Computed values

compound, space group, system, theory, V/N [Å³ per atom], measured
rock-salt BaTe, Fm-3m, +0.75% uniaxial strain along [001], DFT (PBEsol), 42.1, unstrained BaTe (Fm-3m): volume 42.62 Å³/atom (diffraction)